Computed values

## C (space group R-3m), +1.6% biaxial strain in the (0001) plane, other dimensions held
DFT-LDA results
E_strained − E_unstrained: 17.15 meV/atom
direction-averaged in-plane stress σip (positive for tension): 18.70 GPa

## orthorhombic ordered PbZr0.5Ti0.5O3 (space group No. 38), -2.25% biaxial strain in the (001) plane, other dimensions held
PBE+U results
remark: doubtful
hole effective mass (harmonic mean over directions): 0.542 mₑ

## tetragonal copper(II) oxide (CuO) (space group No. 131), on the lattice of AgO
DFT (r2SCAN) results
electronic DOS in a window of about ±0.2 eV centered on the Fermi energy: 0.626 states/eV per atom
mean Fermi velocity ⟨vF⟩: 2.701 10⁵ m/s

## monoclinic C4CrTi2Zr (space group No. 12), +1% biaxial strain in the (001) plane
DFT (PBEsol) results
electronic DOS in a window of about ±0.2 eV centered on the Fermi energy: 0.429 states/eV per atom
spin polarization near the Fermi level: 43.07 %
largest on-site spin moment: 1.361 Bohr magnetons
E_strained − E_unstrained: 3.119 meV/atom
direction-averaged in-plane stress σip (positive for tension): 5.063 GPa

## orthorhombic CoNiPtSi6 (space group No. 44)
DFT-LDA results
remark: doubtful: it includes the strain energy of another functional's geometry
heat of formation: -0.5 eV/atom

## cubic cesium lead tribromide, +0.75% shear strain between [001] and [110]
PBE+SOC results
E_strained − E_unstrained: 0.032 meV/atom
stress in shear: 0.031 GPa

## monoclinic GaInN3Y (space group No. 12)
LAK results
hole effective mass (harmonic mean over directions): 0.705 mₑ

## hexagonal ordered CoP0.5Sb0.5 (space group No. 187)
DFT (PBEsol) results
heat of formation: -0.3 eV/atom

## AlYO3 (space group P3m1)
MACE-MPA-0 (machine-learned potential) results
remark: doubtful: it relaxed to a cell whose proportions differ from the given one's by over 8%
shear modulus (VRH average): 43.44 GPa
E_Hill: 111.0 GPa
elastic tensor component C11: 259.8 GPa
elastic tensor component C12: 105.4 GPa
elastic tensor component C13: 29.02 GPa
elastic tensor component C33: 73.79 GPa

## B2 ScMg (space group Pm-3m)
DFT (PBEsol) results
cell volume per atom: 23 A^3/atom

## orthorhombic ordered Cd0.5Mg0.5S0.5Se0.5 (space group No. 25)
DFT-LDA results
remark: doubtful: it includes the strain energy of another functional's geometry
heat of formation: -1.0 eV/atom

## PbCaTi2O6 (space group R3m)
MACE-MPA-0 (machine-learned potential) results
remark: without LO-TO splitting
maximum zone-center phonon frequency (no LO-TO splitting): 811 1/cm

## orthorhombic Co5CuSn2 (space group No. 25)
DFT (PBE) results
remark: doubtful: it includes the strain energy of another functional's geometry
heat of formation: 0.1 eV/atom

## monoclinic Br2ClGe3I6Rb3 (space group No. 8), +1.5% biaxial strain in the (001) plane
DFT (PBEsol) results
theoretical Eg (direct): 0.486 eV

## Pb2SbBr (space group P3m1), +1.5% biaxial strain in the (0001) plane, other dimensions held
DFT (r2SCAN) results
E_strained − E_unstrained: 2.813 meV/atom
direction-averaged in-plane stress σip (positive for tension): 0.780 GPa

## tetragonal barium titanium oxide, +1.6% biaxial strain in the (110) plane
DFT (r2SCAN) results
E_strained − E_unstrained: 5.018 meV/atom
direction-averaged in-plane stress σip (positive for tension): 4.166 GPa

## manganese(II) titanate-II, at 2.5 GPa
rigid-ion Morse (force field) results
cell volume per atom: 11 A^3/atom
expt.: MnTiO3 (R-3) at ambient pressure: volume = 10.89 Å³/atom (diffraction)

## cubic cesium lead trifluoride (space group No. 221)
DFT-LDA results
remark: doubtful: it includes the strain energy of another functional's geometry
heat of formation: -2.7 eV/atom

## monoclinic ordered W0.5Mo0.5S2 (space group No. 12), at 6 GPa
GFN1-xTB (tight binding) results
cell volume per atom: 16 A^3/atom

## tetragonal Ca2Cl7Rb3 (space group No. 139), +2% biaxial strain in the (110) plane
DFT-LDA results
hole effective mass (harmonic mean over directions): 2.174 mₑ

## cubic CoFe7 (space group No. 229)
DFT (PBE) results
magnetization M: 2.2 Bohr magnetons per atom

## NaAgClBr (space group R3m)
PBE+D3 results
hole effective mass (harmonic mean over directions): 1.141 mₑ

## tetragonal HfO9Pb3Sn2 (space group No. 123)
DFT (r2SCAN) results
theoretical Eg (direct): 2.803 eV

## trigonal ordered Ge0.125Si0.875C (space group No. 156)
DFT-LDA results
cell volume per atom: 10 A^3/atom